How well do first-principles methods describe PbBi12O20 sillenite?

Volume
- calculated, DFT (r2SCAN): 16.52 Å³/atom
- calculated, hybrid DFT (HSE06): 16.65 Å³/atom
- experiment: 16.52 Å³/atom (293 K, diffraction)